We ran GGA-PBEsol on calcite-type aluminum orthoborate and found that its V/N is 7.9 Å³ per atom. In the lab, AlBO3 (R-3c) shows a volume of 7.91 Å³/atom (diffraction).